Crystal, Symmetry, Case, Functional, Result, experiment
4H-ZnS, -, -, r²SCAN, cell volume per atom 19.6 Å3/atom, "volume = 19.81 Å³/atom (4-layer polytype, diffraction)"
Hf4ZrSe10, P-3m1, "(0001) in-plane biaxial strain of +2.4%, no out-of-plane cell relaxation", PBE+D3(BJ), average nearest-neighbor distance 2.691 Å; shortest bond length from Hf to its first coordination sphere 2.688 Å; d_max from Hf to its first coordination shell 2.688 Å, -